Calculated properties

Q: What does r2SCAN+U and HSE06 give for DyMoO6Sr2 [#14]?
A: The ε_inf is 4.48, the ionic contribution to the dielectric constant is 22.8, the refractive index (RI) is 2.12, the linear birefringence is 0.032, the sub-gap reflectivity R is 0.128 and the clamped-ion polarisability is 17.8 Å³ per formula unit.

Task: estimate the DFT-HSE06 result for BCa3O3P [#194].
Answer: ε_inf 4.42, refractive index (RI) 2.10, linear birefringence 0.132, sub-gap reflectivity R 0.126 and clamped-ion polarisability 16.7 Å³ per formula unit

Task: estimate the DFT-r2SCAN result for Lu3O24Y13 [#1].
Answer: ε_inf 3.78, ionic contribution to the dielectric constant 8.99, refractive index (RI) 1.94, linear birefringence 0.002, sub-gap reflectivity R 0.103 and clamped-ion polarisability 67.6 Å³ per formula unit

Q: What does DFT-HSE06 give for Cu2O2SeTeY2 [#99]?
A: The ε_inf is 6.94, the refractive index (RI) is 2.63, the linear birefringence is 0.192, the sub-gap reflectivity R is 0.202 and the clamped-ion polarisability is 22.2 Å³ per formula unit.

Task: estimate the r2SCAN+U and HSE06 result for CrF5MgS [#2].
Answer: ε_inf 2.96, refractive index (RI) 1.72, linear birefringence 0.425, sub-gap reflectivity R 0.070, clamped-ion polarisability 10.3 Å³ per formula unit and highest polar longitudinal optical phonon frequency 650 cm⁻¹

Task: estimate the DFT-r2SCAN result for calcite-type BInO3.
Answer: ε_inf 3.42, ionic contribution to the dielectric constant 6.02, refractive index (RI) 1.85, linear birefringence 0.109, sub-gap reflectivity R 0.089 and clamped-ion polarisability 5.60 Å³ per formula unit
In experiments on it, the refractive index is 1.8782 (at 589.3 nm, in the basal plane, minimum-deviation prism).

Task: estimate the DFT-HSE06 result for AlLa2S6Sc [#14].
Answer: ε_inf 6.63, refractive index (RI) 2.57, linear birefringence 0.037, sub-gap reflectivity R 0.194 and clamped-ion polarisability 33.9 Å³ per formula unit

Task: estimate the r2SCAN and HSE06 result for Ca2LuO6Ru [#14].
Answer: ε_inf 4.95, ionic contribution to the dielectric constant 17.4, refractive index (RI) 2.22, linear birefringence 0.038, sub-gap reflectivity R 0.144 and clamped-ion polarisability 16.9 Å³ per formula unit

Task: estimate the DFT-r2SCAN result for F11GaTa2 [#72] (remark: has imaginary modes).
Answer: ε_inf 2.36, refractive index (RI) 1.54, linear birefringence 0.040, sub-gap reflectivity R 0.045, clamped-ion polarisability 17.6 Å³ per formula unit and highest polar longitudinal optical phonon frequency 701 cm⁻¹

Task: estimate the DFT-HSE06 result for Dion–Jacobson Nb2O7PrRb [#74].
Answer: ε_inf 3.85, refractive index (RI) 1.96, linear birefringence 0.159, sub-gap reflectivity R 0.106 and clamped-ion polarisability 19.4 Å³ per formula unit

Task: estimate the r2SCAN+U and HSE06 result for CdO14P4V2 [#2].
Answer: ε_inf 3.05, ionic contribution to the dielectric constant 6.94, refractive index (RI) 1.75, linear birefringence 0.090, sub-gap reflectivity R 0.074 and clamped-ion polarisability 24.2 Å³ per formula unit

Q: What does r2SCAN+U and HSE06 give for CaClFeO2 [#12]?
A: The ε_inf is 3.60, the ionic contribution to the dielectric constant is 5.91, the refractive index (RI) is 1.90, the linear birefringence is 0.175, the sub-gap reflectivity R is 0.096 and the clamped-ion polarisability is 9.01 Å³ per formula unit.

Q: What does DFT-r2SCAN give for ClCsF3Sb [#121]?
A: The ε_inf is 2.74, the ionic contribution to the dielectric constant is 10.7, the refractive index (RI) is 1.65, the linear birefringence is 0.188, the sub-gap reflectivity R is 0.061 and the clamped-ion polarisability is 12.6 Å³ per formula unit.

Q: What does DFT-HSE06 give for Cd4S3Se [#31]?
A: The ε_inf is 5.31, the refractive index (RI) is 2.30, the linear birefringence is 0.019, the sub-gap reflectivity R is 0.156 and the clamped-ion polarisability is 29.1 Å³ per formula unit.
As measured, CdSe0.25S0.75 (alloy, P63mc) has a refractive index of 2.32 (film, transmission).

Q: What does DFT-HSE06 give for CoGdNaO6W [#4]?
A: The ε_inf is 4.35, the refractive index (RI) is 2.09, the linear birefringence is 0.064, the sub-gap reflectivity R is 0.124 and the clamped-ion polarisability is 14.7 Å³ per formula unit.

Task: estimate the r2SCAN+U and HSE06 result for CrMn2O4 [#15].
Answer: ε_inf 4.67, ionic contribution to the dielectric constant 5.46, refractive index (RI) 2.16, linear birefringence 0.158, sub-gap reflectivity R 0.135 and clamped-ion polarisability 10.1 Å³ per formula unit

Task: estimate the r2SCAN and r2SCAN+rVV10 result for Lu2MgSe4 [#227].
Answer: ε_inf 5.70, ionic contribution to the dielectric constant 6.23, refractive index (RI) 2.39, linear birefringence 0.000, sub-gap reflectivity R 0.168 and clamped-ion polarisability 27.0 Å³ per formula unit

Task: estimate the DFT-HSE06 result for BaLa2O5Pt [#127].
Answer: ε_inf 4.82, refractive index (RI) 2.20, linear birefringence 0.059, sub-gap reflectivity R 0.140 and clamped-ion polarisability 19.0 Å³ per formula unit

Q: What does DFT-HSE06 give for K2Co(HPO3)2·2H2O [#12]?
A: The ε_inf is 2.39, the refractive index (RI) is 1.55, the linear birefringence is 0.069, the sub-gap reflectivity R is 0.046 and the clamped-ion polarisability is 16.7 Å³ per formula unit.

Q: What does DFT-HSE06 give for CdO2Zn [#115]?
A: The ε_inf is 4.36, the refractive index (RI) is 2.09, the linear birefringence is 0.018, the sub-gap reflectivity R is 0.124 and the clamped-ion polarisability is 6.99 Å³ per formula unit.

Q: What does DFT-r2SCAN give for CaGe2O7Zr [#5]?
A: The ε_inf is 3.42, the ionic contribution to the dielectric constant is 11.6, the refractive index (RI) is 1.85, the linear birefringence is 0.033, the sub-gap reflectivity R is 0.089 and the clamped-ion polarisability is 15.7 Å³ per formula unit.

Task: estimate the DFT-HSE06 result for CaAl2As2O7 [R32].
Answer: ε_inf 2.93, refractive index (RI) 1.71, linear birefringence 0.105, sub-gap reflectivity R 0.069 and clamped-ion polarisability 16.2 Å³ per formula unit

Q: What does DFT-HSE06 give for ErH3O3 [#176]?
A: The ε_inf is 3.02, the refractive index (RI) is 1.74, the linear birefringence is 0.048, the sub-gap reflectivity R is 0.073 and the clamped-ion polarisability is 5.59 Å³ per formula unit.

Q: What does r2SCAN+U and HSE06 give for Ni2Mo3O8 [P63mc]?
A: The ε_inf is 5.93, the ionic contribution to the dielectric constant is 5.48, the refractive index (RI) is 2.43, the linear birefringence is 0.462, the sub-gap reflectivity R is 0.174 and the clamped-ion polarisability is 21.1 Å³ per formula unit.